PtPd₂Y₃Li₃Si₃ [Imm2]
functional: HSE06 hybrid DFT
calculated direct band gap: 1.122 eV

NbTe4 [P4/mcc], -1.5% biaxial strain in the (100) plane
functional: r2SCAN meta-GGA
c-axis lattice parameter: 6.835 Å
crystallographic density Dx: 6.784 g/cc
mean nearest-neighbor separation: 2.887 Å
minimum first-shell coordination distance d_min of Te: 2.880 Å
longest Te–X distance (X = first-shell neighbor): 2.976 Å
ε⊥ (normal to the (100) plane): 0.747 %
experimental value: unstrained NbTe4 (P4/mcc): a = 6.503, c = 6.833 Å (X-ray diffraction)

SrAsH [R3m], +1.5% biaxial strain in (0001), no Poisson relaxation
functional: HSE06+BSE
median optical transition energy E_med: 3.855 eV

MnScBr₅ [C2/c]
functional: r2SCAN meta-GGA
calculated band-gap energy: 2.63 eV